First-principles data

compound	space group	expt.	method	smallest direct gap from eigenvalue self-consistent GW0 [eV]
tantalum oxyphosphate	No. 62	-	evGW0 from r²SCAN	5.76
Ba₃ZnO₄	No. 167	-	evGW0 from r²SCAN	4.14
ordered MgSiAs₁.₅P₀.₅	No. 5	-	evGW0 from r²SCAN	2.20
Li4Mg2GeSi3Te4S8	P1	-	evGW0 from r²SCAN	3.50
tin tetrachloride	No. 14	-	evGW0 from r²SCAN	6.72
Ti₂Pt₂PbSn	No. 115	-	evGW0 from r²SCAN	0.98
Mg₃Nb₄O₁₂F₂	No. 15	-	evGW0 from r²SCAN	5.96
βII-lithium orthovanadate	-	optical gap 3.87 eV (single crystal, UV-visible transmission edge)	evGW0 from r²SCAN	7.75